With PET-MAD-S 1.6 (machine-learned potential), we obtain for tetragonal ordered Mg0.5Zn0.5F2 (I41/amd, no. 141) an E_f of -3.09 eV per atom.
Calculations on half-Heusler yttrium platinum bismuthide (-4.5% biaxial strain in the (111) plane) with LDA (remark: without LO-TO splitting) yield a highest-frequency Γ mode without LO–TO splitting of 191 1/cm.
With r2SCAN+D3(BJ)-ATM, we obtain for Al2O3 (Pna21) (+2% biaxial strain in the (001) plane, other dimensions held) a reciprocal of the direction-averaged inverse hole effective mass of 1.616 m0, a strain energy of 12.07 meV atom⁻¹ and a ⟨σ_∥⟩ (tension positive) of 10.40 GPa.
When BiSCl (Pnma) is measured, a = 7.751, b = 3.995, c = 9.992 Å (diffraction, on the paper's own axes). When unstrained BiSCl (Pnma) is measured, the density is 6.04 g/cm³ (298 K, X-ray). Calculations on demicheleite-(Cl) (bismuth sulfide chloride) (Pnma, no. 62) (+0.5% biaxial strain in the (001) plane) with r2SCAN+D3(BJ) yield a unit-cell edge length a of 7.848 angstrom, a lattice parameter b of 4.008 angstrom, a lattice parameter c of 9.845 angstrom, a density of 5.931 g/cm^3, a ⟨d_NN⟩ of 2.709 angstrom and a distance from chlorine to the closest atom in its first coordination shell of 2.906 angstrom.